Cd3BiNAs2 (#187) by PW91 => D(E) averaged from about 0.2 eV below to about 0.2 eV above EF 0.227 states/eV per atom
TiSiO4 (F-43m) by DFT (PBE) (remark: without LO-TO splitting) => ω_max(Γ) 1055 cm⁻¹
HfO2 (hafnia) (#137), +1% strain applied along the [001] axis by PET-OMAD-S (machine-learned potential) => mean atomic volume 11 Å^3/atom [experimental value: unstrained HfO2 (P21/c): volume 11.53 Å³/atom (diffraction)]
Zn2SSe (P3m1), +3% biaxial strain in the (0001) plane by DFT (PBE) => unit cell dimension a 4.067 angstrom, unit cell dimension c 6.377 angstrom, theoretical density 4.396 g cm⁻³, mean NN distance 2.418 angstrom, min. S–1NN distance 2.367 angstrom, longest center-to-vertex distance in the S coordination polyhedron 2.445 angstrom
PbO (lead(II) oxide), atomically thin sheet, +1.2% in-plane uniaxial strain perpendicular to the shortest lattice vector by HSE03 => electron affinity (EA) 1.8 eV
TlInAsCl (Fmmm) by PET-OMat-S (machine-learned potential) => incompressibility 21 GPa
WRh3 (P63/mmc), +2% biaxial strain in the (0001) plane by DFT-LDA => D(E) averaged from about 0.2 eV below to about 0.2 eV above EF 0.753 states/eV per atom
InGaAl6N8 (Pm), +1.2% uniaxial strain along [010] by DFT-LDA => computed lowest direct band-gap energy E_dir 2.619 eV